Simulation summary

formula & space group & system & measured & theory & result \\
\hline
AlCo2Ta & No. 225 & (001) biaxial strain, ε∥ = +1%, ε⊥ = 0 & unstrained AlCo2Ta (Fm-3m): ordered moment 0.75 μB (for Co) & BLYP & DOS within ~0.2 eV of EF 0.357 states/eV per atom; mean Fermi speed 3.172 10⁵ m/s; spin polarization P close to the Fermi level 37.47 %; largest local magnetic moment (spin contribution) 1.004 μ_B \\
CaSnO3 & R-3 & -4.5% biaxial strain in the (0001) plane & - & r2SCAN & harmonic average of the effective mass of holes over crystal directions 2.363 m0; direction-averaged in-plane stress σip (positive for tension) -14.88 GPa \\
Bi2LaLi2Na & No. 164 & - & - & r2SCAN & lowest zone-centre optic mode frequency (negative when imaginary) 66.05 cm-1 \\
beta-GaSe & No. 194 & uniaxial strain ∥ [0001]: -1% & - & TASK & median of the energy distribution of optical transitions 5.983 eV \\